{"compound": "TiTaNbAl9", "space_group": "Cm", "method": "PBEsol", "volume per atom [Å³/atom]": 15.6}
{"compound": "PtCoGeSi", "space_group": "P2₁, no. 4", "system": "(100) surface, 4.8 Å thick layer", "method": "MS2", "remark": "doubtful: it includes the strain energy of another functional's geometry", "E_surf [J m⁻²]": 1.01}
{"compound": "Al₂WHf₃C₂", "space_group": "P3m1, no. 156", "method": "PBE", "DOS within ~0.4 eV of EF [states/eV per atom]": 0.353}
{"compound": "K₆Cl₅Br", "space_group": "P2/m, no. 10", "system": "Cu at the K position (Cu_K) (site 4 of 4), substitution level 1/12", "method": "PET-OMAD-S (machine-learned potential)", "energy of substitution [eV]": 3.79}
{"compound": "MoP", "space_group": "P6̄m2, no. 187", "system": "(112̄0) surface, 4.8 Å thick layer", "method": "rev-vdW-DF2", "remark": "doubtful", "DOS within ~0.2 eV of EF [states/eV per atom]": 0.400}
{"compound": "anatase HfO₂", "system": "(001) surface, 10.6 Å thick layer", "method": "PBE", "ionization potential (IP) [eV]": 5.91}
{"compound": "hcp Y", "system": "(112̄0) surface, 10.8 Å thick layer", "method": "PBE", "DOS within ~0.2 eV of EF [states/eV per atom]": 1.946}
{"compound": "ordered Na₀.₅Li₀.₅ScTe₂", "space_group": "P4/mmm, no. 123", "system": "neutral Li vacancy (V_Li), 32 atoms per supercell, pure elements as reference", "method": "PET-OMAD-S (machine-learned potential)", "formation energy [eV]": 2.22}
{"compound": "Fe₂BaSe₃", "space_group": "Pnma, no. 62", "system": "(001) surface, 8.9 Å thick layer", "method": "PBEsol", "remark": "not the ground state", "avg. NN distance rNN [Å]": 2.452, "vertical distance between the film's topmost and bottommost nuclei [Å]": 9.234, "smallest interatomic separation [Å]": 2.240}
{"compound": "Sn₂Cu₂La", "space_group": "P4/nmm, no. 129", "system": "Sb at the Sn position (Sb_Sn) (5-fold site), dopant: Sb, 25%", "method": "WC", "DOS within ~0.4 eV of EF [states/eV per atom]": 0.310}
{"compound": "AlGa₂N₃", "space_group": "Imm2, no. 44", "system": "(010) surface, 9.5 Å thick layer", "observed": "AlGa2N3 (alloy, P63mc): band gap 4.09 eV (film, photoluminescence peak)", "method": "HSE06@PBE", "computed minimum direct energy gap [eV]": 3.468}
{"compound": "InSbTe3", "space_group": "R3m", "system": "sheet, 2 layers", "method": "PBE+D3(BJ)", "remark": "doubtful", "ionization potential (IP) [eV]": 4.51}
{"compound": "NbW2S4Se2", "space_group": "Cm", "system": "Al substituting for W (next to 3 S and 3 Se), 25% Al", "method": "optB88-vdW", "DOS within ~0.4 eV of EF [states/eV per atom]": 0.399}
{"compound": "ordered Ta₀.₅Nb₀.₅P", "space_group": "Imm2, no. 44", "system": "(010) surface, 10.0 Å thick layer", "method": "PBEsol", "E_surf [J m⁻²]": 3.01}
{"compound": "ordered Zr₀.₅Ti₀.₅Sn", "space_group": "Pmn2₁, no. 31", "method": "PBEsol", "DOS within ~0.4 eV of EF [states/eV per atom]": 0.533}
{"compound": "RhZr₂", "space_group": "I4/mcm, no. 140", "system": "(101) surface, 6.3 Å thick layer", "method": "r2SCAN", "work function [eV]": 3.81}
{"compound": "InScYN₃", "space_group": "Imm2, no. 44", "system": "(010) surface, 7.1 Å thick layer", "method": "r2SCAN", "computed bandgap [eV]": 1.60}
{"compound": "ordered Sr₀.₅Ca₀.₅TiO₃", "space_group": "I4̄2m, no. 121", "method": "PBEsol", "computed largest energy gap near the Fermi level [eV]": 2.240, "computed HOMO-LUMO gap [eV]": 2.240}
{"compound": "LuTlPI", "system": "S substituting for I in a sheet, 25% S", "method": "PBEsol", "remark": "doubtful", "total spin magnetic moment of the cell [μB]": 0.748, "maximum local spin moment [μB]": 0.097}
{"compound": "SiO₂", "space_group": "P1, no. 1", "system": "F at the O position (F_O) (site 1 of 8), substitution level 1/16", "method": "SevenNet-0 (machine-learned potential)", "energy of substitution [eV]": 2.17}
{"compound": "scheelite-type MoPbO₄", "system": "(001) surface, 6.2 Å thick layer", "method": "PBE", "computed bandgap [eV]": 3.13}
{"compound": "ordered W₀.₅Mo₀.₅Te₂", "system": "ultrathin sheet", "method": "HSE06", "computed bandgap [eV]": 1.54}
{"compound": "Zr2Nb3Si2N3", "space_group": "Cm", "method": "MACE-MPA-0 (machine-learned potential)", "enthalpy of formation [eV atom⁻¹]": -0.89}
{"compound": "delta-WN", "space_group": "P-6m2", "system": "neutral N vacancy, 36-atom cell, W-rich", "method": "PET-OMat-S (machine-learned potential)", "formation energy [eV]": 0.03}